{"formula": "LaAuSO2", "sg": "P21", "xc": "PBEsol", "heat of formation [eV per atom]": -1.47}
{"formula": "ScInS2", "sg": "P6_3/mmc", "case": "biaxial ε_∥ = -1.5%, (0001) plane", "xc": "HSE06", "strain along the (0001) plane normal [%]": 0.712}
{"formula": "Cd2HgSeTe2", "sg": "P3m1", "xc": "PBEsol", "heat of formation [eV per atom]": -0.34}
{"formula": "PdRuF6", "sg": "R-3", "case": "+0.5% biaxial strain in the (0001) plane", "xc": "r²SCAN", "remark": "doubtful: two programs disagree under PBEsol", "net spin moment [Bohr magnetons per atom]": 0.00}
{"formula": "Pb3Sn2S2Se3", "sg": "R3m", "case": "biaxial ε_∥ = -1%, (11-20) plane", "xc": "HSE06", "volume [Å^3/atom]": 27.2}
{"formula": "In2NP", "sg": "R3m", "xc": "r2SCAN+SOC", "volume [Å^3/atom]": 20.4}
{"formula": "CdBe4Te5", "sg": "I-4m2", "xc": "PET-MAD-S 1.6 (machine-learned potential)", "VRH shear modulus G [GPa]": 31.71, "polycrystalline Young's modulus (Hill) [GPa]": 78.91, "elastic stiffness coefficient c11 [GPa]": 98.67, "elastic stiffness coefficient c12 [GPa]": 16.78, "elastic stiffness coefficient c13 [GPa]": 36.55, "elastic stiffness coefficient c33 [GPa]": 85.64}
{"formula": "lithium triniobate (LiNb3O8)", "sg": "Cm", "xc": "HSE06", "theoretical lowest direct band-gap energy E_dir [eV]": 3.880, "experimental value": "LiNb3O8 (P21/c): band gap = 3.71 eV (powder, diffuse reflectance)"}
{"formula": "CaNi2PdZn2", "sg": "P-3m1", "xc": "PBEsol", "remark": "without LO-TO splitting", "highest phonon wavenumber at q = 0 (without LO–TO splitting) [cm-1]": 251}
{"formula": "Ga2TeS", "sg": "R3m", "xc": "OFR2", "theoretical energy band gap [eV]": 0.00}
{"formula": "beryllium selenide (BeSe)", "sg": "P4/nmm", "case": "uniaxial strain ε = -0.5% along [100]", "xc": "rVV10", "theoretical energy band gap [eV]": 2.60, "experimental value": "unstrained BeSe (F-43m): band gap = 4.2 eV"}
{"formula": "MgLa2SiO6", "sg": "I4/m", "xc": "MACE-MPA-0 (machine-learned potential)", "frequency of the lowest Γ-point optical mode (negative values denote imaginary frequencies) [cm-1]": -59.96}
{"formula": "SrAg5", "sg": "F-43m", "case": "pressurized to 2 GPa", "xc": "HSE06", "volume [Å^3/atom]": 20.9, "experimental value": "SrAg5 (P6/mmm) at ambient pressure: volume = 21.47 Å³/atom (diffraction)"}
{"formula": "cesium metaniobate (CsNbO3)", "sg": "R3m", "xc": "vdW-DF2", "theoretical lowest direct band-gap energy E_dir [eV]": 3.580}
{"formula": "ordered NaIn0.5Al0.5Se2", "sg": "I-4", "case": "lattice fixed to that of Ag2InAlSe4", "xc": "PET-OMAD-S+D3(BJ) (machine-learned potential)", "frequency of the lowest Γ-point optical mode (negative values denote imaginary frequencies) [cm-1]": -42.02}
{"formula": "Zr3Pd4Bi3As", "sg": "I222", "xc": "PBEsol", "remark": "doubtful", "ε_s": 25.2}
{"formula": "ZrSnS2Te2", "sg": "P3m1", "case": "uniaxial strain ε = -1.5% along [11-20]", "xc": "r2SCAN+D3(BJ)", "volume [Å^3/atom]": 27.2}
{"formula": "SrCF", "sg": "C2/m", "xc": "LDA", "heat of formation [eV per atom]": -2.02}
{"formula": "ordered In0.25Al0.75P0.5As0.5", "sg": "P-4m2", "case": "uniaxial strain ε = +2% along [110]", "xc": "r²SCAN", "theoretical lowest direct band-gap energy E_dir [eV]": 1.600}
{"formula": "LuTaAs2", "sg": "P63/mmc", "xc": "PBEsol", "frequency of the lowest Γ-point optical mode (negative values denote imaginary frequencies) [cm-1]": 64.76}
{"formula": "BaCaBeSb2", "sg": "Cmc2_1", "case": "biaxial ε_∥ = +0.8%, (100) plane", "xc": "r²SCAN", "ΔE vs. the undeformed cell [meV atom⁻¹]": 0.861, "avg. in-plane stress (+ = tension) [GPa]": 0.566}
{"formula": "PdCu4", "sg": "I4/m", "xc": "PBEsol", "heat of formation [eV per atom]": -0.06}
{"formula": "Ta2Ni2Ga", "sg": "Cmmm", "xc": "PBEsol", "density of states N(E) averaged over approximately E_F ± 0.2 eV [states/eV per atom]": 0.633, "VRH shear modulus G [GPa]": 76.83, "polycrystalline Young's modulus (Hill) [GPa]": 205.0, "direction-averaged ω_p [eV]": 4.710, "direction-averaged ρλ [10⁻¹⁶ Ω m²]": 10.27, "Hill-averaged Poisson ratio": 0.334}
{"formula": "Sc3In2AlN6", "sg": "P-3m1", "xc": "r²SCAN", "a-axis lattice constant [Å]": 3.187, "cell length c [Å]": 15.39, "D_calc [g/cm³]": 5.832, "average nearest-neighbor distance [Å]": 2.223}